{"formula": "NbCo3 intermetallic", "sg": "P63/mmc", "case": "(0001) facet, 8.3-Å-thick slab", "xc": "r²SCAN", "calculated bandgap energy [eV]": 0.00}
{"formula": "In3PAsSb", "sg": "Imm2", "case": "(100) surface, 10.9 Å film", "xc": "LAK", "conduction band minimum below the vacuum level [eV]": 3.95}
{"formula": "Ru2Si", "sg": "Pnma", "case": "(001) surface, 7.4 Å film", "xc": "optB86b-vdW", "DOS within ~0.2 eV of E_F [states/eV per atom]": 0.973}
{"formula": "wurtzite CdS", "sg": "P63mc", "xc": "Stillinger-Weber (force field)", "Voigt–Reuss–Hill shear modulus [GPa]": 41.73, "Hill Young's modulus E_H [GPa]": 102.0, "second-order elastic constant C11 [GPa]": 118.8, "second-order elastic constant C12 [GPa]": 34.39, "second-order elastic constant C13 [GPa]": 30.02, "second-order elastic constant C33 [GPa]": 123.2, "experiment": "shear modulus = 15 GPa (hexagonal, 293 K, polycrystal average from single-crystal data), Young's modulus = 42 GPa (hexagonal, 293 K, polycrystal average from single-crystal data), C11 = 90.7 GPa, C12 = 52.08 GPa (B4 (α-ZnS type), 300 K), C13 = 46.2 GPa (hexagonal, single crystal, constant electric field), C33 = 91.83 GPa (wurtzite, single crystal, 300 K, adiabatic)"}
{"formula": "BC2N", "sg": "P2221", "case": "neutral vacant C site (next to 2 C and 2 N), in-plane strain: -0.8% biaxial, plane: (010), cell size: 64 atoms, μ_i = μ_i(pure element)", "xc": "SevenNet-0 (machine-learned potential)", "E_form [eV]": 4.06}
{"formula": "ordered W0.5Mo0.5Te2", "sg": "Pm", "xc": "PBE+D3(BJ)", "DOS within ~0.4 eV of E_F [states/eV per atom]": 0.332}
{"formula": "tantalum vanadium niobium nitride TaVNb4N6", "sg": "P-62m", "xc": "PET-MAD-S 1.6 (machine-learned potential)", "second-order elastic constant C44 [GPa]": 199.7, "highest Gamma-point phonon wavenumber of the calculated cell [1/cm]": 694.4, "energy relative to the composition-weighted average of TaNb2N3 and VNb2N3 in their P-62m forms [meV atom⁻¹]": -1.040, "Poisson's ratio ν_H in the Hill approximation": 0.197, "speed of sound (longitudinal, polycrystalline) [km/s]": 7.766, "transverse wave speed c_T in a polycrystalline solid [km/s]": 4.773}
{"formula": "ordered Si0.5Ge0.5", "sg": "P3m1", "case": "Al dopant on a Si site, on 1 of 18 sublattice sites", "xc": "PET-OMat-S (machine-learned potential)", "ΔE_sub [eV]": 0.23}
{"formula": "zirconium gold selenide Zr2AuSe4", "sg": "Fd-3m", "xc": "MACE-MPA-0 (machine-learned potential)", "enthalpy of formation [eV per atom]": -1.04}
{"formula": "Zn6SeTe5", "sg": "C2", "xc": "Stillinger-Weber (force field)", "Voigt–Reuss–Hill shear modulus [GPa]": 23.66, "Hill Young's modulus E_H [GPa]": 62.71, "Poisson's ratio ν_H in the Hill approximation": 0.325, "speed of sound (longitudinal, polycrystalline) [km/s]": 4.034, "transverse wave speed c_T in a polycrystalline solid [km/s]": 2.054, "θ_D^el [K]": 227.4}
{"formula": "SnBiSbTe4", "sg": "R3m", "case": "neutral Bi antisite on the Sn site, 28-atom cell, chemical potentials of the pure elements", "xc": "rev-vdW-DF2", "E_form [eV]": 0.66}
{"formula": "ThSb2", "sg": "P4/nmm", "case": "(100) surface, 6.5 Å film", "xc": "r²SCAN", "vacuum work function [eV]": 4.10}